formula  space group  case  method  remark  ε(0)  measured
cubic zinc telluride  -  -  PBEsol  doubtful  11  static permittivity 9.67 (sphalerite)
Ba₂In₂O₅ (barium indate)  #121  -  r²SCAN+D4  -  16  -
seifertite (SiO2)  Pbcn  -  r²SCAN+D3(BJ)-ATM  -  11  SiO2 (amorphous, vitreous silica): static permittivity 3.8 (293 K)
Na2InScSeS3  Pm  -  r²SCAN  -  15  -
NaNCO  #148  at the lattice parameters of AgNCO  r²SCAN  -  4  -
LaNaOSe  P4/nmm  -  r²SCAN+D3(BJ)-ATM  -  17  -
Ac₄N₂O₃  #12  -  r²SCAN  -  28  -
Ba₂AlNbO₆ (barium aluminum niobate)  #225  [111] axis strained by +2.4%, remaining dimensions unchanged  r²SCAN  -  36  -
KInSe2  P-3m1  on the lattice of KScSe2  r²SCAN  -  13  -
Ta₂O₅ (tantalum pentoxide)  #65  strained +3% in shear between [001] and [100]  r²SCAN  doubtful: two programs disagree under PBEsol  315  unstrained Ta2O5 (phase not stated): static permittivity 25 (298 K, approximate)
ScZrTaO₆  #102  -  PBEsol  -  37  -
Al₂ZrO₅  #63  biaxial ε_∥ = -0.5%, (001) plane  PBEsol  -  51  -
Ba₂InO₃Br  #129  biaxial ε_∥ = -1%, (001) plane  PBEsol  -  23  -
PbSiO₃ (lead metasilicate)  #221  -4.5% biaxial (001) strain at constant perpendicular cell length  r²SCAN  -  52  -
Cs₂PdBr₄ (cesium tetrabromopalladate(II))  #139  -  r²SCAN  -  5  -
KRbNa2Cd2Te4  C222  -  r²SCAN  -  14  -
GaVO₄ (gallium vanadate)  #216  -  r²SCAN+D3(BJ)  -  5  -
magnesium metagermanate ilmenite  -  under uniaxial strain of -1% in the [0001] direction  r²SCAN+D3(BJ)  -  10  unstrained MgGeO3 (Pbca): static permittivity 6.8 (polycrystal, microwave dielectric measurement)
Li₂LaAlO₄  #121  -  GAM  -  17  -
Ga5AlN6  Pmm2  -  PBEsol  -  10  -
AuAlSiSe₄  #82  -  PBEsol  -  12  -
Hg3Mg4Se7  R3  -  PBEsol  doubtful  12  -
RbScTe₂  #194  -  PBEsol  doubtful  16  -
CdB₂ZrS₃O₃  #1  -  PBEsol  -  12  -